- CrCu₃Te₂Se₂ in Cmm2: HSE06 volume per atom 25.0 Å³/atom
- ordered Ge₁.₅Si₁.₅C in Pmm2, P = 1.5 GPa: PBEsol volume per atom 15.5 Å³/atom
- Ti3TaC in Pm-3m: LDA+SOC volume per atom 14.2 Å³/atom
- ordered Mg₀.₅Zn₀.₅S in P-4m2, -1% equibiaxial strain in (001): PBEsol volume per atom 20.6 Å³/atom
- MgSc₂SiO₆ in I4/m: HSE06 volume per atom 9.4 Å³/atom
- Fe3CoB2 in Fmm2: HSEsol volume per atom 9.1 Å³/atom
- Ta4As3P5 in P1: PBEsol volume per atom 16.4 Å³/atom
- ordered SnPtS₃.₅Te₀.₅ in Cm: r2SCAN+D3(BJ) volume per atom 22.7 Å³/atom
- Ba₂MgO₃ in Immm: HSE06 (remark: doubtful: two programs disagree under PBEsol) volume per atom 16.9 Å³/atom
- lead monotelluride (PbTe) in P6₃/mmc: LDA volume per atom 39.8 Å³/atom [experiment: PbTe (Fm-3m): volume = 33.61 Å³/atom (298 K, diffraction)]
- Ti₄GaSn in P-6m2, -3% equibiaxial strain in (11-20): PBEsol volume per atom 16.0 Å³/atom
- YIn₃GaN₅ in R3m: r2SCAN+rVV10 volume per atom 15.1 Å³/atom
- ordered AlSb₀.₅As₀.₅ in P4/mmm, uniaxial strain ∥ [110]: +1.2%: HSE06 volume per atom 21.0 Å³/atom
- Ba₅Sb₂OSe in P4/mmm: HSE06 volume per atom 37.1 Å³/atom
- Y₃InN in Pm-3m: r2SCAN volume per atom 22.3 Å³/atom
- ZrNbAlC in P6₃mc: TPSS volume per atom 15.8 Å³/atom
- HfSi2GeO8 in Cmm2, at 3 GPa: r2SCAN volume per atom 9.2 Å³/atom
- magnesium polonide (MgPo) in F-43m: PBEsol+SOC volume per atom 36.8 Å³/atom
- Ti₂AlAg in P4/mmm: PBEsol volume per atom 16.0 Å³/atom
- CdPb₃Se₂STe in Cm: PBEsol volume per atom 29.8 Å³/atom
- CrB-type scandium monosilicide, uniaxial strain ∥ [010]: -3%: LDA volume per atom 16.8 Å³/atom
- osmium tetraoxide (OsO₄) in I-42m: rVV10 volume per atom 15.6 Å³/atom [experiment: OsO4 (C2): volume = 16.43 Å³/atom (diffraction)]
- VNbWC₃ in I4mm, uniaxial strain ∥ [100]: +0.5%: r2SCAN+SOC volume per atom 10.3 Å³/atom
- TaRuNiCu in Pmmm, -0.8% equibiaxial strain in (001): HISS volume per atom 12.9 Å³/atom